Calculated properties

Task: estimate the PBE result for a freestanding sheet of TiSSe (on the lattice of SnSSe).
Answer: calculated E_gap 0.34 eV

Q: What does SevenNet-l3i5 (machine-learned potential) give for Ga2S2Te (I41md)?
A: The volume is 27.2 Å^3/atom.

Q: What does LDA (VWN) give for Nd2CuO4 (I4/mmm, no. 139) (+4.5% uniaxial strain along [100])?
A: The near-Fermi-level density of states (DOS, window half-width ≈ 0.2 eV) is 3.026 states/eV per atom, the spin polarization around the Fermi energy is 97.46 % and the maximum atom-resolved spin moment is 2.841 μ_B.
Measurements on unstrained Nd2CuO4 (I4/mmm) find an ordered moment of 1.3 μB (for Nd, 0.4 K, neutron diffraction).

Q: What does PBE give for LiCuCl2 (P4/mmm)?
A: The CBM effective mass is 0.30 m_0.

Task: estimate the GFN1-xTB (tight binding) result for NbMo2S3Se3 (P3m1, no. 156) (+0.75% biaxial strain in the (0001) plane) (remark: doubtful: it relaxed to a cell whose proportions differ from the given one's by over 8%).
Answer: volume 18.2 Å^3/atom

Q: What does HSE06@PBE give for LiBaLaTeO6 (F-43m, no. 216) (at 16 GPa)?
A: The calculated E_gap is 5.91 eV.

Task: estimate the rev-vdW-DF2 result for Ge2BiSbS5 (R3m, no. 160) (-0.8% uniaxial strain along [0001]).
Answer: unit cell dimension a 3.874 Å, lattice parameter c 48.48 Å, crystallographic density Dx 5.030 g/cm3, mean nearest-neighbor separation 2.644 Å, shortest S–X distance (X in the first shell) 2.529 Å and longest center-to-vertex distance in the S coordination polyhedron 3.001 Å

Task: estimate the PBEsol result for Ti2CN (R-3m, no. 166) (+0.8% uniaxial strain along [0001]).
Answer: average strain perpendicular to the loading direction -0.181 %